Simulation summary

1. hexagonal PtAu in P63mc: r²SCAN volume per atom 16.3 Å³ per atom
2. MnRhAl2 in I4/mmm: r²SCAN volume per atom 13.6 Å³ per atom
3. orthorhombic NiThTe in Pnma: r²SCAN+rVV10 volume per atom 22.9 Å³ per atom
4. tetragonal GdPt2Si2 in P4/nmm: r²SCAN volume per atom 17.3 Å³ per atom [experiment: volume 17.17 Å³/atom (diffraction)]
5. trigonal NaSc2I6 in P3: r²SCAN+rVV10 volume per atom 36.7 Å³ per atom
6. cubic Th3Se4 in I-43d: r²SCAN volume per atom 24.9 Å³ per atom
7. Na2Li4S3 in I4/mmm: r²SCAN+rVV10 volume per atom 16.6 Å³ per atom
8. orthorhombic Pb2BrF3 in Pmn21: optB86b-vdW volume per atom 19.7 Å³ per atom
9. VO in R-3m: r²SCAN+U volume per atom 10.1 Å³ per atom [experiment: VO (Fm-3m): volume 8.74 Å³/atom (diffraction)]
10. orthorhombic CoRuP in Pnma: r²SCAN volume per atom 12.6 Å³ per atom
11. Sr2CrVO6 in P63mc: r²SCAN+U volume per atom 12.0 Å³ per atom
12. tetragonal Ba2Sr3Mn5O15 in P4/mmm: r²SCAN+U volume per atom 11.3 Å³ per atom
13. rhombohedral Bi3Sb2Te4I in R3m: r²SCAN+D4 volume per atom 35.6 Å³ per atom
14. monoclinic silver antimony sulfide in C2/c: GGA-PBE volume per atom 24.7 Å³ per atom [experiment: volume 23.17 Å³/atom (diffraction)]
15. hexagonal TmGaO3 in P63/mmc: r²SCAN volume per atom 12.0 Å³ per atom
16. orthorhombic CaLaReC2 in Pnma: r²SCAN volume per atom 18.8 Å³ per atom